Calculated properties

TiP-type zirconium monoarsenide (at 16 GPa) was studied in DFT-r2SCAN, where its lattice constant a equals 3.683 angstrom, its lattice parameter c equals 12.58 angstrom, its crystal density equals 7.467 g/cm³, its average nearest-neighbor distance equals 2.616 angstrom, its min. As–1NN distance equals 2.586 angstrom and its distance from As to its farthest first-shell neighbor equals 2.706 angstrom. As measured, ZrAs (P63/mmc) at ambient pressure has a = 3.805 Å (powder X-ray diffraction).
D022 tantalum trialuminide (No. 139) was studied in DFT-PBEsol, where its lattice constant a equals 3.829 angstrom, its lattice parameter c equals 8.501 angstrom, its crystal density equals 6.978 g/cm³ and its average nearest-neighbor distance equals 2.708 angstrom. Measurements on it find a = 3.85 Å (TiAl3 type (DO22)) and a density of 6.92 g/cm³ (X-ray density).
Within DFT-PBEsol, rocksalt strontium sulfide (at 4 GPa) is found to have a lattice constant a of 5.840 angstrom, a crystal density of 3.991 g/cm³, an average nearest-neighbor distance of 2.920 angstrom, a min. Sr–1NN distance of 2.920 angstrom, a distance from Sr to its farthest first-shell neighbor of 2.920 angstrom and a volume change of -6.308 %. When SrS (cubic, Fm-3m) at ambient pressure is measured, a = 6.02 Å and the density is 3.7 g/cm³ (288 K).
2H-SnS2 (P-3m1) (+0.75% biaxial strain in the (0001) plane) was studied in PBE+D3(BJ), where its lattice constant a equals 3.695 angstrom, its lattice parameter c equals 5.741 angstrom, its crystal density equals 4.472 g/cm³, its average nearest-neighbor distance equals 2.590 angstrom, its min. Sn–1NN distance equals 2.590 angstrom and its distance from Sn to its farthest first-shell neighbor equals 2.590 angstrom. In experiments on unstrained SnS2 (berndtite C6, P-3m1), a = 3.639, c = 5.868 Å. In experiments on unstrained SnS2 (berndtite, P-3m1), the density is 4.5 g/cm³ (synthetic).
Within DFT-r2SCAN, HfZrTi2N2 (No. 38) is found to have a lattice constant a of 3.155 angstrom, a length of lattice vector b of 7.014 angstrom, a lattice parameter c of 7.590 angstrom, a crystal density of 7.781 g/cm³ and an average nearest-neighbor distance of 2.143 angstrom.
D022 TiAl3 (I4/mmm) (at 1.5 GPa) was studied in DFT-PBEsol, where its lattice constant a equals 3.799 angstrom, its lattice parameter c equals 8.517 angstrom, its crystal density equals 3.479 g/cm³, its average nearest-neighbor distance equals 2.687 angstrom, its min. Al–1NN distance equals 2.687 angstrom and its distance from Al to its farthest first-shell neighbor equals 2.854 angstrom. When TiAl3 (D0_22, I4/mmm) at ambient pressure is measured, the density is 3.45 g/cm³. When TiAl3 (D0_22, I4/mmm) at ambient pressure is measured, a = 3.844, c = 8.596 Å.
ScAlN2 (P3m1) was studied in DFT-PBEsol, where its lattice constant a equals 3.327 angstrom, its lattice parameter c equals 5.117 angstrom, its crystal density equals 3.383 g/cm³ and its average nearest-neighbor distance equals 1.940 angstrom.
Within DFT-PBEsol, T2-MgAl2C2 is found to have a lattice constant a of 3.376 angstrom, a lattice parameter c of 5.771 angstrom, a crystal density of 2.982 g/cm³, an average nearest-neighbor distance of 2.102 angstrom, a min. Al–1NN distance of 2.004 angstrom and a distance from Al to its farthest first-shell neighbor of 2.198 angstrom. Experimentally, MgAl2C2 (P-3m1) has a = 3.377, c = 5.807 Å (single crystal, single-crystal X-ray diffraction).
ordered Si0.5Ge0.25Sn0.25 (No. 115) (-1% biaxial strain in the (001) plane) was studied in DFT-PBEsol, where its lattice constant a equals 4.034 angstrom, its lattice parameter c equals 5.836 angstrom, its crystal density equals 4.327 g/cm³, its average nearest-neighbor distance equals 2.459 angstrom, its min. Ge–1NN distance equals 2.426 angstrom and its distance from Ge to its farthest first-shell neighbor equals 2.426 angstrom.
zincblende boron phosphide (No. 216) (-1.5% biaxial strain in the (111) plane) was studied in DFT-PBEsol, where its lattice constant a equals 4.483 angstrom, its crystal density equals 3.082 g/cm³, its average nearest-neighbor distance equals 1.936 angstrom, its min. P–1NN distance equals 1.936 angstrom, its distance from P to its farthest first-shell neighbor equals 1.956 angstrom and its strain along the (111) plane normal equals 0.335 %. As measured, unstrained BP (sphalerite, F-43m) has a density of 2.9 g/cm³ (low-temperature form). As measured, unstrained BP (zinc blende, F-43m) has a = 4.537 Å.
fcc copper was studied in DFT-PBEsol, where its lattice constant a equals 3.562 angstrom, its crystal density equals 9.337 g/cm³, its average nearest-neighbor distance equals 2.519 angstrom, its min. Cu–1NN distance equals 2.519 angstrom and its distance from Cu to its farthest first-shell neighbor equals 2.519 angstrom. Experimentally, it has a = 3.615 Å (face-centered cubic, 300 K) and a density of 8.92 g/cm³ (annealed).
ordered In0.5Ga0.5N (No. 160) was studied in DFT-PBEsol, where its lattice constant a equals 3.350 angstrom, its lattice parameter c equals 16.55 angstrom, its crystal density equals 6.583 g/cm³, its average nearest-neighbor distance equals 1.992 angstrom, its min. In–1NN distance equals 2.106 angstrom and its distance from In to its farthest first-shell neighbor equals 2.167 angstrom.